Computed values

MoWS2Se2, isolated sheet, under an in-plane biaxial strain of +3.2% by GFN1-xTB (tight binding) -> energy difference ΔE with respect to the unstrained lattice 21.52 meV/atom, mean in-plane 2D stress (positive = tensile) 3.272 N/m
CdZnO2 (P3m1) by LAK -> calculated smallest direct gap 0.561 eV
tetragonal GeGa2Se2Te2 (I-4m2, No. 119) by DFT (LDA) -> volume 23 Å³ per atom
Nb2WMoS8 (Pmm2), +2% biaxial strain in the (010) plane by optB88-vdW -> average DOS within approximately ±0.4 eV of the Fermi level 0.422 states/eV per atom
SnSSe (P3m1), P3m1 order with 10% unlike pairs by DFT (LDA) (remark: doubtful: it includes the strain energy of another functional's geometry) -> energy relative to the P3m1 ordering with 40% unlike pairs -1.532 meV/atom
cubic Ag7Li (Fm-3m, No. 225), under uniaxial strain of -0.8% in the [110] direction by DFT (LDA) -> average DOS within approximately ±0.2 eV of the Fermi level 0.274 states/eV per atom, energy difference ΔE with respect to the unstrained lattice 0.454 meV/atom, σ (uniaxial, tension positive) -1.000 GPa
trigonal SnTiS3Te (P3m1, No. 156), +1% biaxial strain parallel to (0001), zero out-of-plane strain by DFT (LDA) -> calculated band gap 0.0 eV
monoclinic SnCdO2 (P21/m, No. 11), at p = 4 GPa by DFT-r2SCAN -> hole effective mass mh* harmonically averaged over directions 0.756 m_0
Ga4AlBSb6 (Cm) by WC (remark: doubtful: it includes the strain energy of another functional's geometry) -> E_f 0.0 eV per atom
rhombohedral Zn2AsI (R3m, No. 160), +2% (0001) biaxial strain by DFT-PBEsol -> unit cell dimension a 4.239 Å, unit-cell parameter c 21.21 Å, density 5.019 g/cm3, mean distance to the closest neighbouring atom 2.486 Å, shortest As–neighbor distance in the first coordination shell 2.345 Å, distance from arsenic to the furthest atom in its first coordination sphere 2.449 Å
GeC (R3m) by GFN1-xTB (tight binding) -> volume 12 Å³ per atom
BaCu2SnSe4 (Ama2), -3% biaxial strain in the (001) plane by DFT-PBE -> unit cell dimension a 10.89 Å, unit cell dimension b 11.11 Å, unit-cell parameter c 6.988 Å, density 5.492 g/cm3, mean distance to the closest neighbouring atom 2.579 Å, shortest Sn–neighbor distance in the first coordination shell 2.588 Å [measured: BaCu2SnSe4 (Ama2): a = 11.101 Å (single crystal, 296 K, single-crystal X-ray diffraction, on the paper's own axes); unstrained BaCu2SnSe4 (orthorhombic, Ama2): density = 5.501 g/cm³ (calculated from X-ray cell)]